First-principles data

| compound | space group | case | measured | theory | remark | result |
|---|---|---|---|---|---|---|
| La2FeAlO6 | P4/mmm, No. 123 | P = 3 GPa | - | GGA-PBEsol | - | density of states within about 0.2 eV of the Fermi level 0.251 states/eV per atom; spin polarisation near the Fermi level -57.37 %; largest spin moment on one atom 2.047 μB |
| B2 YZn | - | - | C11 = 99.7 GPa (single crystal, single-crystal measurement), C12 = 46.5 GPa (single crystal, single-crystal measurement) | GGA-PBE | - | density of states within about 0.2 eV of the Fermi level 1.143 states/eV per atom; mean Fermi velocity 3.004 10⁵ m/s; shear modulus (Hill average) 33.12 GPa; Young's modulus (Hill average) 83.98 GPa; elastic constant C11 89.88 GPa; elastic constant C12 45.46 GPa |
| IrCo2NiAl4 | Pmm2 | - | - | GGA-PBE | - | density of states within about 0.2 eV of the Fermi level 0.483 states/eV per atom; spin polarisation near the Fermi level 13.28 %; largest spin moment on one atom 0.457 μB |
| BaZrSb6 | C2/m, No. 12 | +1.2% (001) biaxial strain | - | GGA-PBE | doubtful | density of states within about 0.2 eV of the Fermi level 0.300 states/eV per atom |